compound	symmetry	system	experiment	theory	mean atomic volume [A^3/atom]
Ge4 Ni1 Ru1	R-3m, No. 166	-	-	GGA-PBE	17
anatase (titanium dioxide)	-	-	volume = 12.01 Å³/atom (diffraction)	rev-vdW-DF2	12
Al1 As6 Ga6 Sb1	Cm, No. 8	at a pressure of 1 GPa	-	DFT-LDA	23
B4 Ni3 O12 Y1	R32, No. 155	-	-	PBE+U	10